At the PET-OMAD-S (machine-learned potential) level, Ba3 Ge2 Pb7 (space group C2/m, No. 12) shows a volume of 31.2 Å³/atom.

At the PBE level, the (11-20) surface of PbSnSb2 (space group R3m) (8.3 Å film) (remark: doubtful) shows a density of states within about 0.2 eV of the Fermi level of 0.358 states/eV per atom.

At the LDA level, the (110) surface plane of fcc nickel (9.9 Å film) shows a net moment of 0.65 μB/atom.

According to PBEsol, the (001) surface plane of iridium oxide (space group Pa-3, No. 205) (12.2 Å film) has a surface energy of 2.05 J/m2.

At the HSE06 level, the (110) surface of rock-salt NaBr (space group Fm-3m) (6.4 Å film) shows an electron affinity of 2.13 eV. Experimentally, NaBr (Fm-3m) has an electron affinity of 0.4 eV (experimental parameter quoted from the review by Poole et al.).

At the r2SCAN level, the (10-10) surface of wurtzite BP (space group P63mc) (5.5 Å film) shows an electron affinity of 4.48 eV.

According to PBE, the (100) surface plane of Fe1 Ni1 (space group C2/m, No. 12) (12.3 Å film) has a density of states within about 0.2 eV of the Fermi level of 1.034 states/eV per atom, a spin polarisation near the Fermi level of -68.54 % and a largest spin moment on one atom of 2.811 μB.

At the HSE06@PBE level, stishovite (silica) (space group P42/mnm, No. 136) shows a calculated band gap of 7.53 eV. Experimentally, it has an optical gap of 8.75 eV (single crystal, 290 K, optical absorption threshold).

According to r²SCAN+rVV10, As1 Co2 Sb1 Ti2 (space group P-4m2, No. 115) has an energy of mixing from TiCoSb and TiCoAs in the F-43m structure of 35.26 meV/atom.

At the PBE level, Hf3 O8 Ti1 (space group I-42m, No. 121) (remark: doubtful: it includes the strain energy of another functional's geometry) shows an energy of formation of -3.43 eV/atom.

According to PW91, the (100) surface plane of In2 S1 Te1 (space group Pmn21, No. 31) (8.4 Å film) (remark: doubtful: it includes the strain energy of another functional's geometry) has a surface energy of 0.02 J/m2.

According to PBE, a 2D sheet of tantalum diselenide (space group P63/mmc, No. 194) (4 layers) has a density of states within about 0.2 eV of the Fermi level of 0.803 states/eV per atom.

At the r²SCAN+rVV10 level, a 2D sheet of Br1 Cl3 Ni2 (space group C2/m, No. 12) (1 layer) shows an ionization energy of 6.93 eV.

According to r²SCAN+rVV10, an As atom occupying a S lattice site (As_S) (next to 3 Zr) in Mo1 S4 Zr1 (space group P-6m2, No. 187) (1 in 16) has a density of states within about 0.4 eV of the Fermi level of 0.224 states/eV per atom.

According to PET-OMat-S (machine-learned potential), the (100) surface plane of Ge1 Pt2 Si1 (space group Pmma, No. 51) (7.3 Å film) has a surface energy of 0.52 J/m2.

According to r2SCAN, a Se atom occupying a Sb lattice site (Se_Sb) (site 1 of 4) in Al1 Ga3 Sb4 (space group P3m1, No. 156) (1 in 16) has a substitution energy of 0.10 eV.